With r2SCAN meta-GGA, we obtain for TaCo2B (P21/c) an average QTAIM charge of Ta of 1.45 e, an average QTAIM charge of Co of -0.33 e and an average QTAIM charge of B of -0.78 e.

In experiments on C2H9B3Cl2N4 (P-1), the volume is 11.32 Å³/atom (173 K, diffraction). Calculations on C2H9B3Cl2N4 (P-1) with r²SCAN+rVV10 yield a mean atomic volume of 11 A^3/atom.

With r²SCAN+rVV10, we obtain for ordered WTe0.5Se1.5 (Pm) an average Bader volume of W of 14.4 Å3, an average Bader volume of Te of 30.9 Å3 and an average Bader volume of Se of 25.8 Å3.

Calculations on Sc2RhPt9 (P4/mmm) with r2SCAN meta-GGA yield a ρλ figure of merit along the worst transport axis of 20.5 ×10⁻¹⁶ Ω m² and a spin polarization of the current of 7 %.

With r2SCAN meta-GGA, we obtain for Al5Pd4Co (P4/mmm) a Co–Al nearest-neighbor distance of 2.51 Å and a Pd–Al nearest-neighbor distance of 2.62 Å.

With r2SCAN meta-GGA, we obtain for Ba2AgIn3Sn4 (P-4m2) a reflectance at 450 nm of 58 %, a reflectance at 550 nm of 56 %, a reflectance at 633 nm of 58 % and a reflectance at 650 nm of 58 %.

Calculations on CrGaBiO6 (P42nm) with r2SCAN meta-GGA yield a Cr spin moment magnitude (with SOC) of 1.66 Bohr magnetons.

Calculations on CoCs3O3 (Cmcm) with r²SCAN+U+rVV10 shifted to the HSE06 gap yield an optical absorption edge at 1 μm⁻¹ (direct transitions only) of 4.10 eV, a calculated absorption edge offset above E_g of 0.57 eV, an optical absorption edge at 10 μm⁻¹ (direct transitions only) of 4.15 eV, a direct optical absorption coefficient α at λ = 589 nm of 0.00 per μm and a limiting efficiency of a 0.5-micrometre-thick solar cell based on the direct absorption spectrum of 0.2 %.

With r2SCAN meta-GGA, we obtain for Pt6Ni2Nb (C2/m) a ΔE_f of -0.4 eV per atom.

With r2SCAN meta-GGA, we obtain for orthorhombic lutetium molybdate a linear pressure coefficient of E_g of 47.8 meV/GPa, a calculated hydrostatic deformation potential of the gap (dE_g/dlnV) of -1.39 eV, a calculated a_V (lowest direct gap) of -1.02 eV and a B of 29.1 GPa.

Calculations on Ag3Y2 (I4/mmm) with r2SCAN meta-GGA yield a C11 of 95.9 GPa, a C12 of 69.3 GPa, a C13 of 63.9 GPa, a C33 of 106 GPa, a C44 of 34.9 GPa and a C66 of 46.9 GPa.

Calculations on RbAc(SeO3)2 (Cc) with r2SCAN meta-GGA yield a Se–O nearest-neighbor distance of 1.69 Å, an Ac–O nearest-neighbor distance of 2.55 Å and a Rb–O nearest-neighbor distance of 2.84 Å.

Calculations on Ba2UCu2As4 (C2/m) with r²SCAN+rVV10 yield a plasma energy of 1.38 eV, an rms electron group velocity at E_F of 1.69 ×10⁵ m/s, a product of resistivity and mean free path of 48.7 ×10⁻¹⁶ Ω m², a minimum plasma frequency of 0.71 eV, a highest plasma frequency ω_p in any direction of 2.01 eV and a resistivity × MFP along the best axis of 26.7 ×10⁻¹⁶ Ω m².

Calculations on ZnAmSbO (P4/nmm) with r2SCAN meta-GGA yield a D(E_F) with spin-orbit interaction of 0.85 per eV per atom.

With r2SCAN meta-GGA, we obtain for TcNaK2O4 (I-4) an electron effective mass for density of states calculations of 2.1 m_0, a conduction band effective density of states N_c at room temperature of 7.8e+19 cm⁻³, a ΔE to next CB of 0.90 eV, a hole eff. mass of 9.3 m_0, a valence-band density-of-states effective mass of 10 m_0 and a VB effective density of states at room temperature of 8.3e+20 cm⁻³.

Calculations on IrNi2Y2 (C2/c) with r2SCAN meta-GGA yield an average QTAIM charge of Y of 1.60 e, an average QTAIM charge of Ni of -0.74 e and an average QTAIM charge of Ir of -1.72 e.